Simulation summary

B2 HfCo (Pm-3m) by BLYP → energy of formation -0.41 eV per atom [observed: formation enthalpy = -85.6 kJ/mol (298 K, direct synthesis calorimetry)]
Ru₂Ge₃ (P-4c2) by vdW-DF2 → energy of formation -0.11 eV per atom
CuFeS₂ (I-42d) by r²SCAN+rVV10 (remark: the highest polar mode's) → TO phonon at Γ 368 cm⁻¹
cubic CsPbCl₃ (Pm-3m) by revPBE → elastic constant C33 40.4 GPa, elastic constant C44 5.6 GPa, elastic constant C66 5.6 GPa [observed: C44 = 5.04 GPa (by ultrasound)]
Mo₂BC (Cmcm) by B3LYP → isotropic shear modulus 184 GPa, isotropic Young's modulus 464 GPa, isotropic Poisson's ratio 0.259, elastic constant C11 545 GPa, elastic constant C12 212 GPa, elastic constant C13 202 GPa [observed: Young's modulus = 460 GPa (orthorhombic)]
tetragonal BiOCl (P4/nmm), on the r2SCAN+rVV10 structure by G₀W₀@PBE → theoretical band gap 3.79 eV [observed: optical gap = 3.36 eV (at an unstated temperature, by diffuse reflectance, on a powder of 21 nm crystallites)]
B32 LiIn by HSE → bulk modulus 40 GPa [observed: bulk modulus = 39 GPa (NaTl type)]
GdPd (Cmcm) by vdW-DF-cx → volume 22.1 Å³ per atom [observed: volume = 22.41 Å³/atom (diffraction)]
M'-YTaO₄ (P2/c), using the r²SCAN-relaxed structure by HSE → theoretical band gap 5.67 eV [observed: optical gap = 5.1 eV (at an unstated temperature, from absorption and luminescence, on a powder)]
SrIn₂As₂ (P6₃/mmc) by GGA-PBEsol → isotropic shear modulus 30.4 GPa, isotropic Young's modulus 75.6 GPa, isotropic Poisson's ratio 0.244, elastic constant C11 92.0 GPa, elastic constant C12 27.5 GPa, elastic constant C13 28.7 GPa
ScAlO3 perovskite (Pnma) by SCAN → bulk modulus 236 GPa [observed: bulk modulus = 218 GPa (orthorhombic perovskite, 298 K)]
cubic Laves phase ScCo₂ by BEEF-vdW, with its ensemble's spread → energy of formation -0.34 eV per atom [observed: formation enthalpy = -97.49 kJ/mol (powder, direct synthesis calorimetry)]
zincochromite (ZnCr₂O₄) by BLYP (remark: the highest polar mode's) → TO phonon at Γ 551 cm⁻¹
XA-type Fe₂CoSi by r²SCAN+rVV10 → net moment 1.30 μB per atom [observed: saturation moment per atom = 1.22 μB (polycrystal, 5 K, SQUID magnetometry at 5 T)]
Zr₅Ge₃ (P6₃/mcm) by RPBE → volume 20.4 Å³ per atom
Tm₂ZnS₄ (Pnma) by SCAN → energy of formation -1.95 eV per atom
monoclinic LiBO₂ by PET-OMATPES (a learned potential that was trained on r²SCAN), at its own relaxed structure and not DFT's → volume 9.0 Å³ per atom [observed: volume = 9.26 Å³/atom (diffraction)]
GdVO4 (I41/amd) by HSE06+D3 → lattice constant a 7.156 Å, lattice constant c 6.293 Å [observed: a = 7.19, c = 6.33 Å (X-ray diffraction)]
LiAl(PO4)(OH) (P-1) by revPBE → volume 9.5 Å³ per atom [observed: volume = 8.90 Å³/atom (diffraction)]
InBr (Cmcm) by BEEF-vdW → volume 37.1 Å³ per atom [observed: volume = 32.67 Å³/atom (diffraction)]
beta-Mg₂Si, using the r²SCAN-relaxed structure by G₀W₀@r²SCAN → theoretical band gap 0.78 eV [observed: band gap = 0.77 eV (antifluorite, 0 K)]
Ba₂V₄Te₃O₁₈ (C2/c) by vdW-DF3-opt2 → lattice constant a 19.918 Å, lattice constant b 5.547 Å, lattice constant c 14.729 Å, cell angle β 98.97 degrees
orthorhombic SiS₂ by GGA-PBEsol → volume 26.2 Å³ per atom [observed: volume = 24.96 Å³/atom (diffraction)]
andradite (Ca₃Fe₂Si₃O₁₂) by vdW-DF2 → volume 11.7 Å³ per atom [observed: volume = 10.98 Å³/atom (350 K, diffraction)]
spherocobaltite (CoCO₃) by r²SCANh → lattice constant a 4.647 Å, lattice constant c 14.826 Å [observed: a = 4.66, c = 15.08 Å (G0_1 type)]
MnP-type NiSi by LDA → bulk modulus 195 GPa [observed: bulk modulus = 165 GPa (powder, 300 K, synchrotron X-ray diffraction in a diamond anvil cell)]
InNbO₄ (P2/c) by HSEsol → isotropic shear modulus 73.2 GPa, isotropic Young's modulus 195 GPa, isotropic Poisson's ratio 0.334, elastic constant C11 288 GPa, elastic constant C12 164 GPa, elastic constant C13 166 GPa
zinc-blende SiC by BEEF-vdW → lattice constant a 4.372 Å [observed: a = 4.348 Å (cubic)]
A15 Mo3Ga (Pm-3n) by GGA-PBEsol → volume 14.8 Å³ per atom [observed: volume = 15.05 Å³/atom (45 K, diffraction)]
phenacite-type Li₂MoO₄ by r²SCANh → theoretical least direct gap 5.82 eV
KYbSiS₄ (P2₁) by revPBE → volume 27.1 Å³ per atom [observed: volume = 24.10 Å³/atom (298 K, diffraction)]
CsMnBr₃ (P6₃/mmc) by r²SCANh → volume 33.2 Å³ per atom [observed: volume = 32.76 Å³/atom (diffraction)]